Calculated properties

Formula & Symmetry & System & lab value & Functional & Result \\
\hline
VWC & Pmn2$_1$ & uniaxially strained by -1.6% along [100] & - & PBE & lattice parameter a 2.912 Å; length of lattice vector b 5.186 Å; cell parameter along the c axis 4.643 Å; ρ 11.69 g/cm³; mean NN distance 2.037 Å; min. V–1NN distance 2.003 Å \\
CaLa$_2$TiO$_6$ & P2$_1$/c & uniaxially strained by +1.5% along [010] & - & PBEsol & lattice parameter a 5.603 Å; length of lattice vector b 5.941 Å; cell parameter along the c axis 9.817 Å; ρ 5.718 g/cm³; mean NN distance 2.082 Å; min. La–1NN distance 2.357 Å \\
FePtNi$_6$ & Pmm2 & (001) plane strained biaxially by +1.5% & - & PBEsol & lattice parameter a 4.139 Å; length of lattice vector b 5.109 Å; cell parameter along the c axis 4.288 Å; ρ 11.04 g/cm³; mean NN distance 2.472 Å; min. Fe–1NN distance 2.466 Å \\
HfNiSi$_2$ & Pmn2$_1$ & (001) plane strained biaxially by +1.5% & - & PBEsol & lattice parameter a 3.888 Å; length of lattice vector b 5.700 Å; cell parameter along the c axis 5.069 Å; ρ 8.673 g/cm³; mean NN distance 2.457 Å; min. Ni–1NN distance 2.383 Å \\
plumbous oxide & - & 2D form & - & PBEsol & lattice parameter a 4.716 Å; length of lattice vector b 5.541 Å; mean NN distance 2.229 Å; thickness between the outermost atoms 2.712 Å; min. Pb–1NN distance 2.229 Å; maximum first-shell bond length around lead 2.462 Å \\
Pd$_3$Pb$_2$S$_2$ & R$\bar{3}$m & uniaxially strained by -2% along [11$\bar{2}$0] & unstrained Pd3Pb2S2 (laflammeite, monoclinic): density 9.41 g/cm³ (natural mineral, calculated from X-ray cell) & PBEsol & lattice parameter a 5.952 Å; cell parameter along the c axis 13.88 Å; ρ 9.472 g/cm³; mean NN distance 2.493 Å; min. Pd–1NN distance 2.335 Å; maximum first-shell bond length around palladium 2.339 Å \\
ordered Ga$_{0.5}$Al$_{0.5}$Sb & R3m & - & - & PBEsol & lattice parameter a 4.343 Å; cell parameter along the c axis 21.27 Å; ρ 4.877 g/cm³; mean NN distance 2.655 Å; min. Ga–1NN distance 2.650 Å; maximum first-shell bond length around gallium 2.657 Å \\
PbZnO$_2$ & P4/nmm & (001) plane strained biaxially by +2% & - & PBEsol & lattice parameter a 4.060 Å; cell parameter along the c axis 8.738 Å; ρ 7.023 g/cm³; mean NN distance 2.188 Å; min. Pb–1NN distance 2.336 Å; maximum first-shell bond length around lead 2.336 Å \\
LaRhGe$_3$ & I4mm & (110) plane strained biaxially by +3% & unstrained LaRhGe3 (I4mm): a = 4.42, c = 10.046 Å (300 K, neutron powder diffraction) & r2SCAN & lattice parameter a 4.455 Å; cell parameter along the c axis 10.38 Å; ρ 7.420 g/cm³; mean NN distance 2.598 Å; min. La–1NN distance 3.158 Å; maximum first-shell bond length around lanthanum 3.649 Å \\
HfZr$_2$GeO$_8$ & Amm2 & pressurized to 3 GPa & - & r2SCAN & lattice parameter a 3.567 Å; length of lattice vector b 6.861 Å; cell parameter along the c axis 10.58 Å; ρ 7.204 g/cm³; mean NN distance 1.955 Å; min. Zr–1NN distance 1.921 Å \\
NiAs-type molybdenum mononitride & P6$_3$/mmc & uniaxially strained by +1% along [1$\bar{1}$00] & unstrained MoN (phase not stated): density 9180 kg/m³, or 9.18 g/cm³ & PBE & lattice parameter a 2.878 Å; cell parameter along the c axis 5.666 Å; ρ 9.043 g/cm³; mean NN distance 2.179 Å; min. Mo–1NN distance 2.179 Å; maximum first-shell bond length around molybdenum 2.181 Å \\
Co$_2$PtNi$_2$ & R3m & (11$\bar{2}$0) plane strained biaxially by +2.4% & - & PBEsol & lattice parameter a 2.606 Å; cell parameter along the c axis 31.28 Å; ρ 11.88 g/cm³; mean NN distance 2.478 Å; min. Ni–1NN distance 2.484 Å; maximum first-shell bond length around nickel 2.715 Å \\
In2AlSb3 & Cm & Cm order with 44% unlike pairs & - & PBEsol & lattice parameter a 15.00 Å; length of lattice vector b 4.531 Å; cell parameter along the c axis 12.78 Å; ρ 5.254 g/cm³; mean NN distance 2.731 Å; β angle of the conventional unit cell 115.2 deg \\
CsCl-type IrAl & - & - & a = 2.983 Å (CsCl type), density 13.709 g/cm³ (X-ray) & PBEsol & lattice parameter a 2.993 Å; ρ 13.57 g/cm³; mean NN distance 2.592 Å \\
Mg$_4$Zn$_3$O$_7$ & Cm & uniaxially strained by -3% along [001] & - & PBEsol & lattice parameter a 13.08 Å; length of lattice vector b 3.022 Å; cell parameter along the c axis 7.118 Å; ρ 5.134 g/cm³; mean NN distance 2.094 Å; min. Mg–1NN distance 2.082 Å \\
TiCoGe & P$\bar{6}$2m & (0001) plane strained biaxially by +0.75% & unstrained TiCoGe (Fe2P type, hexagonal, P-62m): a = 6.222, c = 3.727 Å (X-ray diffraction) & PBE & lattice parameter a 6.223 Å; cell parameter along the c axis 3.721 Å; ρ 7.164 g/cm³; mean NN distance 2.475 Å; min. Ge–1NN distance 2.400 Å; maximum first-shell bond length around germanium 2.671 Å \\